{"formula": "GaS", "sg": "R-3m", "observed": "GaS (3-layer polytype, R-3m): band gap = 2.55 eV (film, room-temperature photoluminescence)", "xc": "hybrid DFT (HSE06)", "calculated largest spacing between adjacent energy levels near the Fermi level [eV]": 2.415, "calculated gap between the highest occupied and lowest unoccupied levels [eV]": 2.415}
{"formula": "monoclinic In₃Ga₄P₆As", "sg": "Cm", "case": "neutral Inᵢ center, calculated in a cell of 28 atoms", "xc": "DFT (LDA)", "calculated largest spacing between adjacent energy levels near the Fermi level [eV]": 0.730, "calculated gap between the highest occupied and lowest unoccupied levels [eV]": 0.000}
{"formula": "hexagonal gallium phosphide", "observed": "GaP (P63mc): band gap = 2.19 eV (nanostructure, film, 10 K, photoluminescence excitation)", "xc": "HSEsol", "calculated largest spacing between adjacent energy levels near the Fermi level [eV]": 2.152, "calculated gap between the highest occupied and lowest unoccupied levels [eV]": 2.152}
{"formula": "trigonal MgCdZn₆O₈", "sg": "P3m1", "xc": "DD-RSH-CAM", "calculated largest spacing between adjacent energy levels near the Fermi level [eV]": 3.883, "calculated gap between the highest occupied and lowest unoccupied levels [eV]": 3.883}
{"formula": "rhombohedral potassium chromium disulfide (KCrS₂)", "sg": "R3m", "case": "Mg_Cr center, 1 of 7 replaced", "xc": "DFT (r2SCAN)", "calculated largest spacing between adjacent energy levels near the Fermi level [eV]": 1.830, "calculated gap between the highest occupied and lowest unoccupied levels [eV]": 0.000}
{"formula": "orthorhombic yttrium orthoaluminate (YAlO₃)", "sg": "Pnma", "case": "In_Al center, 25% In doping", "xc": "HSE12", "calculated largest spacing between adjacent energy levels near the Fermi level [eV]": 7.239, "calculated gap between the highest occupied and lowest unoccupied levels [eV]": 7.239}
{"formula": "In3Ga2N5", "sg": "Imm2", "xc": "TASK", "calculated largest spacing between adjacent energy levels near the Fermi level [eV]": 0.995, "calculated gap between the highest occupied and lowest unoccupied levels [eV]": 0.995}
{"formula": "triclinic HfSnSSe₃", "sg": "P1", "xc": "HSE06+D3(BJ)", "calculated largest spacing between adjacent energy levels near the Fermi level [eV]": 0.863, "calculated gap between the highest occupied and lowest unoccupied levels [eV]": 0.863}
{"formula": "trirutile-type nickel tantalate", "case": "Al_Ni center, 1 of 4 replaced", "xc": "r2SCAN+rVV10", "calculated largest spacing between adjacent energy levels near the Fermi level [eV]": 1.788, "calculated gap between the highest occupied and lowest unoccupied levels [eV]": 0.000}
{"formula": "In6GaP7", "sg": "R3", "case": "Sn substituting for P (site 3 of 3), 1 in 14", "xc": "DFT (r2SCAN)", "calculated largest spacing between adjacent energy levels near the Fermi level [eV]": 0.815, "calculated gap between the highest occupied and lowest unoccupied levels [eV]": 0.000}
{"formula": "tetragonal CsMg₂Zn₂As₃", "sg": "P4̄m2", "case": "neutral As_Mg center, calculated in a cell of 32 atoms", "xc": "r2SCAN+D3(BJ)", "calculated largest spacing between adjacent energy levels near the Fermi level [eV]": 0.215, "calculated gap between the highest occupied and lowest unoccupied levels [eV]": 0.000}
{"formula": "rhombohedral barium cyanamide", "case": "Ca_Ba center, 1 of 12 replaced", "xc": "r2SCAN0", "calculated largest spacing between adjacent energy levels near the Fermi level [eV]": 4.201, "calculated gap between the highest occupied and lowest unoccupied levels [eV]": 4.201}
{"formula": "triclinic Al₁₁RhO₁₈", "sg": "P1̄", "case": "distant pair", "xc": "optB88-vdW", "calculated largest spacing between adjacent energy levels near the Fermi level [eV]": 2.469, "calculated gap between the highest occupied and lowest unoccupied levels [eV]": 2.469}
{"formula": "Cu2CdSiSe4", "sg": "Pmn21", "case": "As substituting for Si, 1 in 4", "xc": "hybrid DFT (HSE06)", "calculated largest spacing between adjacent energy levels near the Fermi level [eV]": 0.992, "calculated gap between the highest occupied and lowest unoccupied levels [eV]": 0.000}
{"formula": "perovskite potassium vanadium trifluoride", "sg": "Pm3̄m", "xc": "RS-DDH", "remark": "not the ground state", "calculated largest spacing between adjacent energy levels near the Fermi level [eV]": 5.276, "calculated gap between the highest occupied and lowest unoccupied levels [eV]": 5.276, "largest local spin magnetic moment μ_spin [Bohr magnetons]": 2.442}
{"formula": "monoclinic Ga₂Al₄AsSb₅", "sg": "C2", "case": "Te_Sb center (site 2 of 5), 1 of 15 replaced", "xc": "SOGGA", "calculated largest spacing between adjacent energy levels near the Fermi level [eV]": 0.352, "calculated gap between the highest occupied and lowest unoccupied levels [eV]": 0.000}
{"formula": "rhombohedral Sr₃Sc₄O₉", "sg": "R3", "xc": "r2SCAN+D3(BJ)-ATM", "calculated largest spacing between adjacent energy levels near the Fermi level [eV]": 4.111, "calculated gap between the highest occupied and lowest unoccupied levels [eV]": 4.111}
{"formula": "orthorhombic LiScTi₂O₆", "sg": "Pmc2₁", "case": "neutral Va_Li center, calculated in a cell of 40 atoms", "xc": "hybrid DFT (HSE06)", "calculated largest spacing between adjacent energy levels near the Fermi level [eV]": 2.444, "calculated gap between the highest occupied and lowest unoccupied levels [eV]": 1.954, "net magnetic moment of the simulation cell (spin only) [Bohr magnetons]": 1, "largest local spin magnetic moment μ_spin [Bohr magnetons]": 0.462}
{"formula": "orthorhombic MoSeTe", "sg": "Imm2", "xc": "rVV10", "calculated largest spacing between adjacent energy levels near the Fermi level [eV]": 0.687, "calculated gap between the highest occupied and lowest unoccupied levels [eV]": 0.687}
{"formula": "CsLiTlBi", "sg": "R3m", "xc": "hybrid DFT (HSE06)", "calculated largest spacing between adjacent energy levels near the Fermi level [eV]": 0.687, "calculated gap between the highest occupied and lowest unoccupied levels [eV]": 0.687}
{"formula": "monoclinic MgAl₂GeO₆", "sg": "C2/c", "case": "In_Mg center, 1 of 4 replaced", "xc": "DFT (PBEsol)", "calculated largest spacing between adjacent energy levels near the Fermi level [eV]": 1.746, "calculated gap between the highest occupied and lowest unoccupied levels [eV]": 0.000}
{"formula": "monoclinic Zr₂S₃Se", "sg": "C2/m", "xc": "DFT (LDA)", "calculated largest spacing between adjacent energy levels near the Fermi level [eV]": 0.508, "calculated gap between the highest occupied and lowest unoccupied levels [eV]": 0.508}
{"formula": "trigonal mercury(II) oxide (HgO)", "sg": "P3₂21", "case": "Be_Hg center, 16.7% Be doping", "observed": "undoped HgO (montroydite, Pnma): band gap = 1.9 eV", "xc": "evGW0@r2SCAN", "calculated largest spacing between adjacent energy levels near the Fermi level [eV]": 2.858, "calculated gap between the highest occupied and lowest unoccupied levels [eV]": 2.858}
{"formula": "RbICl", "sg": "P-1", "xc": "DFT (r2SCAN)", "calculated largest spacing between adjacent energy levels near the Fermi level [eV]": 2.203, "calculated gap between the highest occupied and lowest unoccupied levels [eV]": 2.203}